First-principles data

Crystal  Symmetry  System  Functional  Result  experiment
GaInPAs  R3m, rhombohedral  (0001) biaxial strain, ε = +2.4%  LDA  a-axis lattice constant 4.131 Å; c-axis length 19.71 Å; calculated density 4.967 g/cm3; average nearest-neighbor distance 2.463 Å; shortest In–neighbor distance in the first coordination shell 2.529 Å; distance from indium to the furthest atom in its first coordination sphere 2.569 Å  -
alpha-Sn  Fd-3m  -  PBE  a-axis lattice constant 6.644 Å; calculated density 5.378 g/cm3; average nearest-neighbor distance 2.877 Å  a = 6.489 Å (gray, 298 K), density 5.75 g/cm³ (grey, diamond, 298 K)
scandium lutetium tantalum oxide ScLuTa2O8  P2, monoclinic  -1.5% [001] uniaxial strain  PBE  a-axis lattice constant 4.969 Å; lattice constant b 5.809 Å; c-axis length 5.137 Å; calculated density 7.954 g/cm3; average nearest-neighbor distance 1.974 Å; shortest O–neighbor distance in the first coordination shell 1.902 Å  -
Ca2Ni2Ge  Fdd2  -  PBE  a-axis lattice constant 9.383 Å; lattice constant b 14.99 Å; c-axis length 5.516 Å  -
intermetallic Co2Al5  P63/mmc, hexagonal  (0001) biaxial strain, ε = +0.8%  PBEsol  a-axis lattice constant 7.670 Å; c-axis length 7.493 Å; calculated density 4.398 g/cm3; average nearest-neighbor distance 2.378 Å; shortest Al–neighbor distance in the first coordination shell 2.333 Å; distance from aluminum to the furthest atom in its first coordination sphere 3.093 Å  unstrained Co2Al5 (Co2Al5 type, P63/mmc): a = 7.671, c = 7.608 Å; unstrained Co2Al5 (P63/mmc): density 4.329 g/cm³ (X-ray)
HgCdAsF  P-6m2, hexagonal  -  PBE+D3(BJ)  a-axis lattice constant 4.449 Å; c-axis length 5.431 Å; calculated density 7.257 g/cm3; average nearest-neighbor distance 2.569 Å  -
GeScBiTe4  I-4m2, tetragonal  -  r²SCAN  a-axis lattice constant 6.078 Å; c-axis length 12.06 Å; calculated density 6.239 g/cm3; average nearest-neighbor distance 2.935 Å; shortest Sc–neighbor distance in the first coordination shell 2.916 Å; distance from scandium to the furthest atom in its first coordination sphere 3.040 Å  -
Pd2Pt2GeSi3  Pm, monoclinic  (001) biaxial strain, ε = -0.8%  PBEsol  a-axis lattice constant 5.555 Å; lattice constant b 3.549 Å; c-axis length 6.065 Å; calculated density 10.55 g/cm3; average nearest-neighbor distance 2.428 Å; shortest Ge–neighbor distance in the first coordination shell 2.473 Å  -
Fe2Sr3O5Br2  I4/mmm, tetragonal  +0.75% [001] uniaxial strain  PBE+D3(BJ)  a-axis lattice constant 3.921 Å; c-axis length 25.75 Å; calculated density 5.155 g/cm3; average nearest-neighbor distance 2.307 Å; shortest Sr–neighbor distance in the first coordination shell 2.538 Å; distance from strontium to the furthest atom in its first coordination sphere 2.872 Å  unstrained Fe2Sr3O5Br2 (I4/mmm): a = 3.955, c = 25.415 Å (diffraction)
intermetallic MnFe3Ni4  I4/mmm, tetragonal  -  PBE  a-axis lattice constant 5.084 Å; c-axis length 7.109 Å; calculated density 8.265 g/cm3; average nearest-neighbor distance 2.528 Å; shortest Mn–neighbor distance in the first coordination shell 2.528 Å; distance from manganese to the furthest atom in its first coordination sphere 2.542 Å  -
intermetallic TiCrSn  Pnma, orthorhombic  -  PBE  a-axis lattice constant 7.877 Å; lattice constant b 3.161 Å; c-axis length 8.303 Å  -
Ta2CSi  R-3m, rhombohedral  -  PBE  a-axis lattice constant 3.148 Å; c-axis length 19.82 Å; calculated density 11.78 g/cm3; average nearest-neighbor distance 2.328 Å  -